formula	space group	system	method	remark	result	experiment
HfSO5	Pnma	-	SevenNet-l3i5 (machine-learned potential)	-	volume 16.0 Å³/atom	-
L11 CuNi (11-20)	-	film 6.2 angstroms in thickness	DFT-LDA	-	electronic DOS in a window of about ±0.2 eV centered on the Fermi energy 1.167 states/eV per atom	-
Ni3Sn	P63/mmc	-	DFT-LDA	doubtful	electronic DOS in a window of about ±0.2 eV centered on the Fermi energy 0.575 states/eV per atom	-
Li2GaInO4	C2221	-	PBE+D3(BJ)	-	directional harmonic mean hole mass ⟨1/m_h*⟩⁻¹ 1.364 m0	-
Mo4SSe3Te4	P3m1	-	rVV10	-	calculated energy of the lowest unoccupied state relative to the highest occupied state 0.059 eV	-
Ti2AlAs	Imm2	(100) surface, 5.1 Å film	GGA-PBE	-	WF 3.68 eV	-
In2SeS	P-3m1	ultrathin sheet, number of layers: 2	HSE06@PBE	-	electron affinity 4.33 eV	-
Hf5N5O2	C2/m	vanadium on the hafnium site (next to 4 N and 2 O), 1/15 substitution	GGA-PBE	-	unit cell dimension a 10.38 Å; unit-cell parameter b 3.071 Å; unit-cell edge length c 9.123 Å; average bond length at the dopant site (6 nearest neighbors) 2.139 Å; lattice volume change on a per-atom basis -1.182 %	-
V4GaS8	F-43m	-	SevenNet-l3i5 (machine-learned potential)	-	volume 17.7 Å³/atom	volume = 17.34 Å³/atom (diffraction)
MgZn3S4 (11-20)	P3m1	film 7.7 angstroms in thickness	GGA-PBEsol	-	⟨d_NN⟩ 2.284 Å; film thickness (nucleus to nucleus) 6.330 Å; minimum distance between any two atoms 2.237 Å	-
Ga2TeSe	P-3m1	ultrathin sheet, 1L	PET-OMAD-S+D3(BJ) (machine-learned potential)	-	cleavage energy 0.49 J/m2	-
SnPt2S2TeSe3	-	ultrathin sheet	GGA-PBEsol	doubtful	electron affinity 4.14 eV	-
L10 AuCu	P4/mmm	neutral V_Au defect, supercell size: 32 atoms	GGA-PBE	-	mean radial displacement of the defect's first coordination shell (positive outward) -0.060 Å; maximum atomic displacement in the host lattice 0.084 Å	-
Pd2SnGe	Pmn21	-	r2SCAN+rVV10	-	electronic DOS in a window of about ±0.2 eV centered on the Fermi energy 0.218 states/eV per atom	-
δ-Ni2Al3 (0001)	-	film 19.7 angstroms in thickness	DFT-LDA	-	electronic DOS in a window of about ±0.2 eV centered on the Fermi energy 0.249 states/eV per atom	-
W2Co2CSe	Pmn21	-	GGA-PBEsol	-	formation energy per atom 0.27 eV/atom	-
α-MnTe (11-20)	P63/mmc	film 8.4 angstroms in thickness	HSE	not the ground state	net magnetic moment μ 2.50 μB per atom	-
SiGe (001)	Pmma	11.1 Å thick hydrogen-passivated film	DFT-LDA	-	VBM depth below vacuum 4.87 eV	-
Se (110)	Pbam	film 18.1 angstroms in thickness	DFT-LDA	doubtful	electronic DOS in a window of about ±0.2 eV centered on the Fermi energy 0.444 states/eV per atom	-
In2Ga3AlAs5P	Cm	-	GGA-PBEsol	-	mean P–neighbor distance (4 nearest neighbors) 2.411 Å; mean As–neighbor distance (4 nearest neighbors) 2.518 Å	-
In4Te3S	-	ultrathin sheet	GGA-PBEsol	doubtful	VBM depth below vacuum 5.49 eV	-
Ge2Si3	P-1	As_Si defect (next to 3 Ge and 1 Si), 1/18 substitution	r²SCAN	doubtful: it includes the strain energy of another functional's geometry	substitution energy E_sub 0.64 eV	-
cubic Mn3Ga (110)	Fm-3m	film 4.0 angstroms in thickness	DFT-LDA	not the ground state; doubtful	net magnetic moment μ 0.55 μB per atom	-
GaAlAsSb	R3m	neutral As_Ga defect, +0.8% biaxial strain in the (0001) plane of the ordered structure, 28-atom supercell, referenced to the pure elements	DFT-LDA	doubtful: it includes the strain energy of another functional's geometry	defect formation energy 1.27 eV	-
galena (PbS)	Fm-3m	-	GGA-PBE	-	bulk elastic modulus 52 GPa	bulk modulus = 52.9 GPa
Pt2GeSi	P21/m	-	GGA-PBEsol	-	minimum distance between any two atoms 2.404 Å	-
AgInS2	Pna21	(010) surface, 16.3 Å film	PET-MAD-S 1.6+D3(BJ) (machine-learned potential)	-	surface energy per unit area 0.53 J/m2	-
LuIn3 (111)	Pm-3m	film 7.8 angstroms in thickness	GGA-PBEsol	-	surface energy per unit area 0.86 J/m2	-
Cs2TiF6	P-3m1	-	GGA-PBEsol	-	static ε_r 8.6	-
InGa2As3	P1	neutral Ga vacancy (site 1 of 4), 24-atom cell	GGA-PBEsol	-	calculated energy of the lowest unoccupied state relative to the highest occupied state 0.000 eV	-
Li2MnF6	P42/mnm	neutral F vacancy (site 2 of 2), 36-atom cell	PBE+U	-	cell spin magnetic moment 13 Bohr magnetons; maximum site-projected spin moment 3.724 Bohr magnetons	-
Ni3Te4	C2/m	-	GGA-PBEsol	-	electronic DOS in a window of about ±0.4 eV centered on the Fermi energy 0.586 states/eV per atom	-